Computed values

With DFT (PBE), we obtain for ordered CdS0.5Se0.5 (space group C2/m, no. 12) (-0.75% (100) biaxial strain) a cell volume per atom of 22.1 Å3/atom.

With DFT (PBE), we obtain for WGeSi (space group Cmcm) (-0.8% uniaxial strain along [100]) a calculated bandgap energy of 0.00 eV.

With DFT-LDA, we obtain for Co2Ni (space group Cm, no. 8) (remark: doubtful: it includes the strain energy of another functional's geometry) a heat of formation of 0.02 eV/atom.

Calculations on zinc-blende BeSe (space group F-43m) (-1.2% uniaxial strain along [111]) with DFT (PBEsol) yield a static dielectric constant of 7.7.

With PBE0@PBE, we obtain for ordered Cd0.75Zn0.25Te0.5Se0.5 (space group Cmm2, no. 35) (-0.5% (010) biaxial strain) a calculated direct band gap of 1.915 eV.

With GFN1-xTB (tight binding), we obtain for AlB3N4 (space group Imm2, no. 44) (remark: doubtful: it relaxed to a cell whose proportions differ from the given one's by over 8%) a conduction-band effective mass of 1.22 m0.

With PW91, we obtain for W2SnS6 (space group P3m1) a near-Fermi-level density of states (DOS, window half-width ≈ 0.2 eV) of 0.065 states/eV per atom.

With SevenNet-l3i5 (machine-learned potential), we obtain for Fe2PtPdNi8 (space group Pm, no. 6) (uniaxial ε_[001] = -4.5%, ε⊥ = 0) a ΔE vs. the undeformed cell of 24.70 meV/atom and a uniaxial tensile stress (negative in compression) of -16.32 GPa.

With PET-OMat-S (machine-learned potential), we obtain for CrMoN2 (space group P-3m1, no. 164) ([1-100] axis strained uniaxially by +2.25%) a cell volume per atom of 9.4 Å3/atom.

Calculations on Co2PtNiSi4 (space group Pm, no. 6) (at 1.5 GPa) with DFT (PBE) yield a near-Fermi-level density of states (DOS, window half-width ≈ 0.2 eV) of 0.312 states/eV per atom.

With PW91, we obtain for a two-dimensional (2D) nanosheet of germanium monoselenide an ionization potential of 4.79 eV.

Calculations on WReS2Te2 (space group P-6m2, no. 187) with PET-OMat-S (machine-learned potential) (remark: doubtful: it includes the strain energy of another functional's geometry) yield a heat of formation of -0.23 eV/atom.

Calculations on PdTe2 (space group P-3m1) with MACE-MPA-0 (machine-learned potential) yield a cell volume per atom of 25.4 Å3/atom. Measurements on it find a volume of 23.90 Å³/atom (113 K, diffraction).

Calculations on HfMn2 (space group P6_3/mmc, no. 194) with r2SCAN meta-GGA yield a near-Fermi-level density of states (DOS, window half-width ≈ 0.4 eV) of 1.160 states/eV per atom.

With DFT (PBEsol), we obtain for CaBeO4 (space group P2_1/c, no. 14) a ρ of 3.373 g cm⁻³, a nearest-neighbor distance averaged over all atoms of 1.663 Å, a lattice parameter a of 4.571 Å, a lattice parameter b of 4.573 Å, a c-axis length of 5.336 Å and a conventional unit cell angle β of 93.45 °.

Calculations on Cu6TaVSe8 (space group P-4m2, no. 115) (under biaxial strain of +2% in the (001) plane, other dimensions fixed) with DFT (PBEsol) yield a hole effective mass mh* harmonically averaged over directions of 0.599 m0, a ΔE vs. the undeformed cell of 4.784 meV/atom and an average in-plane normal stress (+ tensile, − compressive) of 1.852 GPa.